DFT results

PBE+D3(BJ) predicts that WPtS4 [P-6m2] (-1% biaxial strain in the (0001) plane) has an atomic volume of 17.8 Å³/atom.

PET-MAD-S 1.6 (machine-learned potential) gives Ba2InNbO6 [P4/mmm] an atomic volume of 14.4 Å³/atom.

GGA-PBE predicts that TaVN₂ [P3m1, no. 156] has an atomic volume of 11.9 Å³/atom.

As measured, B13N2 (R-3m) at ambient pressure has a volume of 7.00 Å³/atom (297 K, diffraction). GGA-PBEsol predicts that rhombohedral boron subnitride B₁₃N₂ (at p = 8 GPa) has an atomic volume of 6.9 Å³/atom.

In the lab, TiN (Fm-3m) at ambient pressure shows a volume of 9.51 Å³/atom (diffraction). GGA-PBEsol gives rocksalt titanium mononitride (at p = 3 GPa) an atomic volume of 9.2 Å³/atom.

DFT-LDA gives ordered GaP₀.₅As₀.₅ [P4̄m2, no. 115] an atomic volume of 21.2 Å³/atom.

Measurements on unstrained Bi2Se3 (R-3m) find a volume of 28.38 Å³/atom (diffraction). PET-OMat-S+D3(BJ) (machine-learned potential) gives rhombohedral bismuth triselenide (biaxially strained by +1% in the (0001) plane) an atomic volume of 28.6 Å³/atom.

GGA-PBEsol gives Sc₃Al₂GaN₆ [R3, no. 146] an atomic volume of 12.4 Å³/atom.

In the lab, unstrained NiCr2O4 (Fd-3m) shows a volume of 10.24 Å³/atom (302 K, diffraction). MACE-MPA-0 (machine-learned potential) gives nickel(II) chromite [Fd3̄m, no. 227] (biaxially strained by +4.5% in the (001) plane) an atomic volume of 11.2 Å³/atom.

Measurements on MoAl3 (Cm) find a volume of 15.11 Å³/atom (diffraction). EAM (force field) gives D022 MoAl₃ (remark: doubtful: it relaxed to a cell whose proportions differ from the given one's by over 8%) an atomic volume of 17.0 Å³/atom.

In experiments on Zn2P2O7 (C2/c), the volume is 11.02 Å³/atom (350 K, diffraction). SevenNet-l3i5 (machine-learned potential) predicts that beta-zinc diphosphate [C2/m, no. 12] has an atomic volume of 11.2 Å³/atom.

GGA-PBEsol predicts that RuCoSi₂ [P2₁, no. 4] (biaxially strained by -3% in the (001) plane) has an atomic volume of 11.5 Å³/atom.

GGA-PBEsol predicts that TiNbMo2 [Fm-3m] has an atomic volume of 15.8 Å³/atom.

As measured, TiO2 (P42/mnm) has a volume of 10.38 Å³/atom (diffraction). optB88-vdW gives TiO2-II [Pbcn] an atomic volume of 10.4 Å³/atom.

r2SCAN+rVV10 predicts that Ru₃C [Cmcm, no. 63] (at p = 6 GPa) has an atomic volume of 11.3 Å³/atom.

GGA-PBEsol gives NbCr₄C₅ [R3̄m, no. 166] an atomic volume of 8.9 Å³/atom.